Calculated properties

delta-cesium lead iodide | BLYP | volume 53.9 Å³/atom [experiment: volume 47.46 Å³/atom (295 K, diffraction)]